DFT results

According to GGA-PBEsol, CaAu2Si2 in I4/mmm, tetragonal (constrained to the CaNi2Si2 lattice) (remark: without LO-TO splitting) has a highest-frequency Γ mode without LO–TO splitting of 671 cm^-1.

According to GFN1-xTB (tight binding), wurtzite beryllium telluride in P63mc, hexagonal (-0.75% [11-20] uniaxial strain) has a strain-induced change in total energy of 0.577 meV atom⁻¹ and a σ_uniaxial (tensile > 0) of -1.165 GPa.

Experiment gives HfC (Fm-3m) a Poisson's ratio of 0.18 (298 K) and a Debye temperature of 553 K (from elastic constants, per gram-atom basis, average or preferred value). According to GGA-PBEsol, B1 hafnium carbide has a VRH Poisson's ratio of 0.197, a longitudinal sound speed in the polycrystalline material of 6.317 km s⁻¹, a transverse acoustic velocity v_T in polycrystalline form of 3.880 km s⁻¹ and a θ_D from the mean sound velocity of 553.2 K.

At the rev-vdW-DF2 level, TiTaWN3 in Pm, monoclinic (under 1.5 GPa) shows a density of states N(E) averaged over approximately E_F ± 0.4 eV of 0.202 states/eV per atom.

According to GGA-PBEsol, RbKCd2F6 in P4/mmm has a formation enthalpy of -2.41 eV/atom.

When InN (wurtzite, P63mc) is measured, the formation enthalpy is -4.6 kcal/mol (298 K). At the DFT-LDA level, rock-salt indium nitride in Fm-3m, cubic shows a formation enthalpy of -0.03 eV/atom.

According to PW91, LuNi4Sn in F-43m, cubic ((001) in-plane biaxial strain of +1.5%) has a density of states N(E) averaged over approximately E_F ± 0.2 eV of 0.890 states/eV per atom.

According to GGA-PBEsol, ordered RbO3Br0.5Cl0.5 in Cm, monoclinic (constrained to the Cs2O6BrCl lattice) has a conduction-band effective mass of 1.00 m₀.

At the GGA-PBEsol level, AuCuSb in P4/nmm, tetragonal (constrained to the AuCuAs lattice) shows a mean NN distance of 2.483 Å and a mean radius of the first coordination shell around the antimony site of 2.427 Å.

According to Stillinger-Weber (force field), zinc-blende ZnS (-1% [110] uniaxial strain) has a strain-induced change in total energy of 0.412 meV atom⁻¹ and a σ_uniaxial (tensile > 0) of -0.699 GPa.

At the GGA-PBEsol level, Ag5CuSn2 in Pmm2, orthorhombic shows a cell parameter a of 4.712 Å, a cell length b of 5.822 Å, a unit-cell parameter c of 5.099 Å, a D_calc of 9.974 g/cm3 and a mean NN distance of 2.865 Å.

According to PBE+D3(BJ), ordered W0.5Mo0.5S1.75Se0.25 in Cm, monoclinic ((100) in-plane biaxial strain of -1.2%) has a directional harmonic mean hole mass ⟨1/m_h*⟩⁻¹ of 0.768 m₀, a strain-induced change in total energy of 4.613 meV atom⁻¹ and an average in-plane stress (σ_xx + σ_yy)/2 (tensile > 0) of -3.551 GPa.

At the r²SCAN level, AgInV2O6 in P4/mmm, tetragonal (under 16 GPa) shows a total magnetic moment per atom of 0.14 μB/atom.

According to MACE-MPA-0 (machine-learned potential), NbCrCN in P3m1, trigonal has a compression modulus of 250 GPa.

According to GGA-PBE, MnP-type chromium phosphide has a density of states N(E) averaged over approximately E_F ± 0.2 eV of 0.873 states/eV per atom.

As measured, Li2Te (Fm-3m) has a volume of 22.93 Å³/atom (diffraction). According to PET-OMat-S (machine-learned potential), antifluorite lithium telluride in Fm-3m, cubic has a volume of 23.0 A^3/atom.

In the lab, Sn (Fd-3m) shows a bulk modulus of 43 GPa (diamond cubic (alpha)). At the LAK level, alpha-tin in Fd-3m, cubic shows a compression modulus of 36 GPa.

At the GGA-PBEsol level, TiPtSi in Pnma, orthorhombic shows a volume of 14.5 A^3/atom.

According to PBE+D3(BJ), ordered W0.75Mo0.25S1.5Se0.5 in P3m1, trigonal has a cell parameter a of 3.182 Å, a unit-cell parameter c of 24.52 Å, a D_calc of 7.704 g/cm3, a mean NN distance of 2.428 Å, a shortest W–neighbor distance in the first coordination shell of 2.406 Å and a maximum first-shell W–neighbour separation r_max of 2.525 Å.

According to GGA-PBEsol, K2Be2AsP in P-6m2 has a lowest zone-center optical phonon frequency (negative if imaginary) of 73.75 cm^-1.

In experiments on GeO2 (P42/mnm) at ambient pressure, the volume is 9.21 Å³/atom (diffraction). At the rigid-ion Morse (force field) level, rutile GeO2 in P42/mnm (at 15 GPa) shows a volume of 9.0 A^3/atom.

According to WC, MgCdZn2S4 in P3m1 (P3m1 order with 30% unlike pairs) (remark: doubtful: it includes the strain energy of another functional's geometry) has a formation enthalpy of -0.88 eV/atom.

According to PET-MAD-S 1.6 (machine-learned potential), InGa2Al2Sb5 in R3m has a formation enthalpy of -0.23 eV/atom.

At the GGA-PBEsol level, Nb2VN3 in Immm, orthorhombic (under 4.5 GPa) shows a cell parameter a of 3.014 Å, a cell length b of 4.289 Å, a unit-cell parameter c of 9.061 Å, a D_calc of 7.903 g/cm3, a mean NN distance of 2.106 Å and a shortest V–neighbor distance in the first coordination shell of 2.065 Å.

At the GGA-PBEsol level, CsPbBr2I in P4/mmm, tetragonal ((100) in-plane biaxial strain of +1.6%) shows a volume of 44.7 A^3/atom.

According to DFT-LDA, NbWMo2Se8 in P3m1, trigonal has a density of states N(E) averaged over approximately E_F ± 0.4 eV of 0.213 states/eV per atom.

At the PET-OMAD-S (machine-learned potential) level, Hf3SnO8 in Pmm2 (-2% uniaxial strain along [100]) shows a volume of 11.0 A^3/atom.

At the GGA-PBEsol level, magnesium titanate (MgTiO3) in C2/m, monoclinic ((001) in-plane biaxial strain of +3%) shows a maximum first-shell O–neighbour separation r_max of 2.435 Å and an out-of-plane strain normal to (001) of -2.520 %.

At the GGA-PBEsol level, Pb2CdSn3Te6 in P4/mmm, tetragonal (+1% strain along [110], no Poisson relaxation) shows a mean NN distance of 3.080 Å, a shortest Sn–neighbor distance in the first coordination shell of 3.055 Å and a maximum first-shell Sn–neighbour separation r_max of 3.187 Å.

At the GGA-PBE level, MnVN2 in R-3m, rhombohedral (-2% [11-20] uniaxial strain) shows a volume of 8.6 A^3/atom.

According to GGA-PBEsol, TaNbO5 in I4mm, tetragonal has a volume of 18.8 A^3/atom.

Measurements on GaP (F-43m) find an electron mass of 0.25 m_e (n-type, cyclotron mass, B along [100], pulsed-field cyclotron resonance). At the GLLB-SC level, 2H-gallium phosphide (remark: doubtful) shows a conduction-band effective mass of 0.20 m₀.